At the DFT-HSE06 level, MgCu₂SiSeTe₃ [Cm, #8] (+2.25% biaxial strain in the (001) plane) shows an a of 8.719 Å, a cell parameter along the b axis of 8.760 Å, a unit-cell edge length c of 7.078 Å, a density ρ of 4.945 g/cm3, an avg. NN distance r_NN of 2.481 Å and a shortest Se nearest-neighbour distance of 2.324 Å.
At the PBE0 level, KNaMg2As2 [P4mm] shows a computed band gap E_g of 2.27 eV.
At the GW (G₀W₀@r2SCAN) level, SrS [R3m, #160] shows a computed band gap E_g of 4.33 eV. When SrS (face-centred cubic, Fm-3m) is measured, the band gap is 4.3 eV.
At the rVV10 level, As₄Te₄SeS [P2/m, #10] (remark: doubtful) shows a directionally averaged hole effective mass (harmonic mean) of 0.235 mₑ.
According to DFT-PBEsol, VRu2 [Immm] has an aggregate shear-wave velocity V_S of 3.132 km/s and a θ_D from elastic constants of 442.1 K.
At the DFT (LDA) level, W₃Ag [Cmmm, #65] shows a computed band gap E_g of 0.00 eV.
According to DFT-r2SCAN, Pt₅Li [P4/mmm, #123] has a DOS within ~0.2 eV of E_F of 1.287 states/eV per atom.
According to OFR2, CuS [P6₃mc, #186] (-2.4% biaxial strain in the (0001) plane) has a DOS within ~0.4 eV of E_F of 0.758 states/eV per atom.
At the DFT-PBEsol level, TiTa2Nb5 [I4/mmm] shows a lowest zone-center optical phonon frequency (negative if imaginary) of 96.28 cm^-1, a phonon-limited in-plane resistivity ρ_ab at 300 K of 25.88 μΩ·cm, a phonon-limited electrical resistivity ρ_c at 300 K of 26.31 μΩ·cm, an electron-phonon coupling strength λ of 1.244 and an electron mean free path (EMFP) at 300 K of 2.103 nm.
According to DFT-PBEsol, D022 Pd₃In (at 2.5 GPa) has an atomic volume of 15.4 Å3/atom.
At the optB88-vdW level, Sr₂ZnCd₃Al₂Si₂ [C2, #5] (remark: doubtful: it includes the strain energy of another functional's geometry) shows an enthalpy of formation of -0.29 eV atom⁻¹.
According to DFT-HSE06, TiMo₃ [Immm, #71] (remark: without LO-TO splitting) has a highest Γ-point phonon frequency of 309 cm^-1.
According to DFT (LDA), CdAt₂ [P4₂/nmc, #137] has a C13 of 13.36 GPa, a C33 of 19.19 GPa, a C44 of 8.26 GPa and a Voigt-Reuss-Hill Poisson ratio ν_VRH of 0.333.
According to r2SCAN+rVV10, Ta₂V₃Mn [R3̄m, #166] has an atomic volume of 14.3 Å3/atom.
At the DFT-PBEsol level, TaRuPt₄ [F4̄3m, #216] (remark: without LO-TO splitting) shows a highest Γ-point phonon frequency of 319 cm^-1.
According to DFT-PBEsol, HfNbFe [Imma, #74] has a B_0 of 183 GPa.
According to optB88-vdW, Al₃Ga₂P₃Se₃ [Pmm2, #25] has a directionally averaged hole effective mass (harmonic mean) of 0.799 mₑ.
At the PET-OMat-S+D3(BJ) (machine-learned potential) level, ZnIn₂SnN₄ [I4̄, #82] (+2.25% shear strain between [100] and [001]) shows a lowest zone-center optical phonon frequency (negative if imaginary) of 122.5 cm^-1.
At the DFT-HSE06 level, W₅MoN₆ [P3m1, #156] shows a computed band gap E_g of 0.00 eV.
According to DFT (LDA), TiRh₂In [P4/mmm, #123] has a DOS within ~0.2 eV of E_F of 0.705 states/eV per atom and an average Fermi velocity of 2.931 10⁵ m/s.
At the DFT-HSE06 level, PdSn₂ [Fm3̄m, #225] shows a C44 of 23.43 GPa, a Voigt-Reuss-Hill Poisson ratio ν_VRH of 0.378, a longitudinal wave speed c_L in a polycrystal of 3.809 km/s, an aggregate shear-wave velocity V_S of 1.686 km/s and a θ_D from elastic constants of 200.7 K. In the lab, PdSn2 (tetragonal, I41/acd) shows a Debye temperature of 172.2 K (calorimetric, low-temperature heat capacity).
At the DFT-PBEsol level, La₃Au₃Bi₂SbH₃ [R3, #146] (remark: without LO-TO splitting) shows a highest Γ-point phonon frequency of 1387 cm^-1.
According to DFT-PBEsol, TaWV₂P₄ [Fmm2, #42] has a θ_D from elastic constants of 543.7 K.
At the rVV10 level, TiTeS [Cm, #8] shows an atomic volume of 24.4 Å3/atom.
At the DFT-PBEsol level, MgZn3SSe3 [Cm] shows an enthalpy of formation of -0.83 eV atom⁻¹.
According to MVS, GaAlO3 [R3c] has a computed direct band gap of 5.322 eV. As measured, GaAlO3 (alloy, R-3c) has a band gap of 6.45 eV (film, XPS energy-loss onset).
At the DFT-r2SCAN level, post-perovskite MgGeO₃ [Cmcm, #63] (+2% biaxial strain in the (010) plane, other dimensions held) shows a computed direct band gap of 3.258 eV. When unstrained MgGeO3 (Pbca) is measured, the optical gap is 5.68 eV (polycrystal, 295 K, diffuse reflectance).
According to DFT-PBEsol, V₃WSi₂ [Fmm2, #42] has a B_0 of 224 GPa.
At the DFT-r2SCAN level, InAl4P2Sb3 [R3m] (on the lattice of InAl4P2As3) shows a DOS within ~0.2 eV of E_F of 0.065 states/eV per atom.
According to DFT-PBEsol, V2WGe2Si4 [C222] has an atomic volume of 13.3 Å3/atom.
According to DFT-r2SCAN, Sr2CuO3 [Immm] has an a of 3.510 Å, a cell parameter along the b axis of 3.929 Å, a unit-cell edge length c of 12.59 Å, a density ρ of 5.487 g/cm3, an avg. NN distance r_NN of 2.133 Å and a shortest Cu nearest-neighbour distance of 1.939 Å. In experiments on it, a = 12.709, b = 3.914, c = 3.499 Å (orthorhombic, linear Cu-O chains, powder X-ray diffraction, on the paper's own axes).
At the DFT-r2SCAN level, ScPd₂Mg₂ [P3̄m1, #164] (on the lattice of ScPd2In2) shows an intrinsic resistivity at 300 K of 15.3 μΩ·cm.